First-principles data

When mercuric telluride in F-43m, No. 216 (under 1 GPa pressure) is calculated with DFT-PBEsol, the volume per atom is 33.8 Å3/atom. In the lab, HgTe (F-43m) at ambient pressure shows a volume of 33.50 Å³/atom (diffraction).